Calculated properties

crystal	symmetry	case	theory	remark	result	measured
α-gallium(100) surface	-	4.5-Å-thick slab	PBEsol	doubtful	density of states within about 0.2 eV of the Fermi level 0.438 states/eV per atom	-
orthorhombic Si₂CGe	Pmn2₁, No. 31	Al-for-Si substitution (3-fold site), 25% Al doping	LDA	doubtful	density of states within about 0.4 eV of the Fermi level 0.082 states/eV per atom	-
rhombohedral InBP₂(112̄0) surface	R3m, No. 160	9.1-Å-thick slab	revPBE	-	electron affinity 4.34 eV	-
α-quartz silica(0001) surface	-	9.1-Å-thick slab	r²SCAN	-	calculated smallest direct gap 4.508 eV	bulk SiO2 (P42/mnm): optical gap = 8.75 eV (single crystal, 290 K, optical absorption threshold)
tetragonal ordered InSb₀.₅As₀.₅	P4̄m2, No. 115	neutral interstitial As, simulation box of 32 atoms	LDA	doubtful: the moment doesn't fit the electron count, so bands are partly filled on this k-mesh	calculated gap between filled and empty levels 0.000 eV	-
monoclinic HfTaMoSi₆	P2, No. 3	-	PBE	-	density of states within about 0.4 eV of the Fermi level 0.273 states/eV per atom	-
rhombohedral magnesium germanium nitride(112̄0) surface	R3m, No. 160	4.8-Å-thick slab	r2SCAN+D3(BJ)	-	calculated band gap 0.99 eV	MgGeN2 (Pna21): band gap = 4.28 eV (film, optical transmittance)
rhombohedral PbSnSeTe(112̄0) surface	R3m, No. 160	4.5-Å-thick slab	PBE	-	electron affinity 3.57 eV	-
cubic ordered Cd₀.₇₅Hg₀.₂₅Se	P4̄3m, No. 215	-	PBEsol	-	lattice constant a 6.104 Å	-
SnGe	R-3m	Ga substituting for Sn, 1 in 14	LDA	doubtful: it includes the strain energy of another functional's geometry	substitution energy -0.24 eV	-
Na3BN2	P21/c	Ge substituting for B, 1 in 4	PBE+D3(BJ)	-	net spin moment of the cell 0.999 μB; largest spin moment on one atom 0.350 μB	-
Au	Fm-3m	(111) surface, 9.4 Å film	PET-MAD-S 1.6 (machine-learned potential)	-	surface energy 0.84 J/m²	Au (Fm-3m): mean surface energy = 1.35 J/m² (solid-vapor interface)
HfSTe	-	isolated sheet, +2% in-plane biaxial strain	PBE	-	ionization energy 4.77 eV	-
trigonal TaSiC₂	P3m1, No. 156	neutral H interstitial, vs. pure elements, 36 atoms/cell	MACE-MPA-0 (machine-learned potential)	-	formation energy 0.41 eV	-
monoclinic Al₄P₂AsSb(010) surface	Cm, No. 8	10.1-Å-thick slab	PBE	-	ionization energy 5.22 eV	-
tetragonal HfZrNb₂O₈	I4̄2m, No. 121	-	r²SCAN	doubtful: it includes the strain energy of another functional's geometry	formation energy -3.20 eV per atom	-
cubic ordered Mg₀.₂₅Zn₀.₇₅Se	P4̄3m, No. 215	-	PBEsol	-	density 4.776 g/cm³; mean distance to the nearest neighbour 2.463 Å; lattice constant a 5.713 Å; mean distance from Zn to its 4 nearest neighbours 2.452 Å; mean distance from Mg to its 4 nearest neighbours 2.542 Å	-
orthorhombic MgZnSiO₄	I2₁2₁2₁, No. 24	Ga-for-Zn substitution, 1/4 substitution	PBE+D3	doubtful	net spin moment of the cell 0.262 μB; largest spin moment on one atom 0.051 μB	-
Ti2ZrCN2	I4mm	(110) surface, 8.7 Å film	LDA	doubtful: it includes the strain energy of another functional's geometry	surface energy 1.74 J/m²	-
HfTiGe2Si2	C2	(100) surface, 8.7 Å film	MACE-MPA-0 (machine-learned potential)	-	surface energy 1.45 J/m²	-
AlSb	I-4m2	(100) surface, 21.7 Å film	PBEsol	-	surface energy 0.53 J/m²	-
tetragonal ordered Li₀.₈Na₀.₂F	I4/mmm, No. 139	Zn-for-Li substitution (site 1 of 2), 1/20 substitution	LDA	doubtful: a missing or small moment may come from starting with too little spin, or none	calculated widest gap near the Fermi level 5.517 eV; calculated gap between filled and empty levels 0.000 eV	-
wurtzite gallium phosphide(101̄0) surface	P6₃mc, No. 186	13.3-Å-thick slab	r²SCAN	-	ionization energy 5.43 eV	GaP (F-43m): ionisation energy = 6 eV (approximate)
Ga2InP2As	Imm2	(010) surface, 12.0 Å film	LDA	doubtful: it includes the strain energy of another functional's geometry	surface energy 0.94 J/m²	-